β-Mn-type Al2Mo3C / GGA-PBEsol / theoretical band gap 0.00 eV; vs measured: band gap 0 eV (a metal, no gap)
ZnBi2O4 (P21/c) / a learned potential, on slabs that it relaxed and DFT didn't / mean surface energy of the equilibrium shape, from slabs that a learned potential relaxed and DFT didn't 0.56 J/m² / share of the equilibrium shape on its main form of face, from slabs that a learned potential relaxed and DFT didn't 61 % / flatness of the equilibrium shape, from slabs that a learned potential relaxed and DFT didn't 1.03 / elongation of the equilibrium shape, from slabs that a learned potential relaxed and DFT didn't 1.4 / sphericity of the equilibrium shape, from slabs that a learned potential relaxed and DFT didn't 0.87
cubic perovskite MgCsF3 / a hybrid's calculation of manganese's light (HSE06 ΔSCF on r2SCAN+U's structure, scaled to measurement) / energy of Mn²⁺'s emission 2.33 eV
LaFeGe2 (P-1) / r²SCAN / net magnetic moment 0.00 μB/atom
Cu11Ti16P16Te8 (P-3m1) / r²SCAN / density 5.64 g/cm³ / cohesive energy 4.50 eV/atom / states at Fermi level 0.344 per eV per atom
CdI2-type TiTe2 / DFT-LDA / repulsion by spin fluctuations μₛ 0.26
CsScHf3N5 (P2/m), (001) surface / r2SCAN+rVV10 / work function 2.35 eV
BiSn2Ca (Cmcm) / r2SCAN+rVV10 / density 7.04 g/cm³ / energy above competing phases 47 meV/atom / cohesive energy 3.32 eV/atom / states at Fermi level 0.40 per eV per atom
Ni11Ge2BTe3 (Amm2) / r²SCAN (remark: the magnetic order is undecided) / net magnetic moment 0.06 μB/atom
Ga2Zn3Sr6Ge2Se16 (I213) / r2SCAN+rVV10, with faces that a learned potential relaxed and DFT didn't / formation energy of a 5 nm particle, from slabs that a learned potential relaxed and DFT didn't -1.219 eV per atom
PdSn2 (P4/mbm) / r²SCAN / volume 22.1 Å³/atom; vs measured: PdSn2 (I41/acd): volume 21.37 Å³/atom (diffraction)
LiNbO3-type ScFeO3 / GGA-PBEsol (remark: the magnetic order is undecided) / largest atomic moment 3.37 μB / magnetisation 0.00 T; vs measured: ordered moment 3.71 μB (for Fe, 5 K, neutron powder diffraction)
TlLaO3 (P63cm) / r²SCAN / theoretical band gap 1.62 eV
NiMg2F6 (P42/mnm) / HSE / theoretical band gap 6.65 eV
BeLi2GeTe4 (I-4) / r2SCAN+rVV10 / bulk modulus 33 GPa
Ga3Cu3Te4Se2 (C2) / r2SCAN+rVV10 / bulk modulus 62 GPa
α-LiAlO2 (R-3m) / r2SCAN+rVV10 / hole self-trapping energy 0.71 eV / depth of the self-trapped hole's level 2.24 eV
ZnSnB2O6 (R-3) / r²SCAN / electronic permittivity by r2SCAN 3.47
Ni2Nb3Si (Cmcm) / r²SCAN / net magnetic moment 0.00 μB/atom
SrGe2 (P-3m1), (11-22) surface / r²SCAN / work function 3.12 eV
Ga2SrBa3Sb2O12 (Pn-3m) / r²SCAN / net magnetic moment 0.00 μB/atom
AlCu2Ba (R-3m) / r²SCAN / density 5.27 g/cm³ / energy above competing phases -19 meV/atom / cohesive energy 3.58 eV/atom / states at Fermi level 0.47 per eV per atom
CuPd4Y (I4/mmm) / r²SCAN / shear modulus 54 GPa / Young's modulus 145 GPa
Zr3Ca2O8 (R-3m) / HSE / theoretical band gap 5.35 eV
AlBe2Ir (Fm-3m) / r²SCAN / net magnetic moment 0.00 μB/atom
Al6Ca2SrC6 (Pnma) / r²SCAN / volume 12.9 Å³/atom
WTa7Ge16 (P222), (211) surface / r²SCAN / surface energy 1.18 J/m2
AlLiSi2N4 (I-4) / HSE / theoretical least direct gap 4.95 eV
Ta2SrO6 (P4/mmm) / r²SCAN / net magnetic moment 0.00 μB/atom
LiF2 (Pnnm) / r2SCAN+rVV10 / shear modulus 31 GPa / Young's modulus 79 GPa
CuO (P42/mmc) / r²SCAN / shear modulus 29 GPa / Young's modulus 83 GPa; vs measured: CuO (C2/c): shear modulus 47 GPa (polycrystal, measured elastic data extrapolated to full density), Young's modulus 125 GPa (polycrystal, measured elastic data extrapolated to full density)
MgBi2S4 (Fd-3m), point defect Pb_Bi / the study of a defect (r2SCAN, along one configuration coordinate) / defect's Huang-Rhys factor 12.8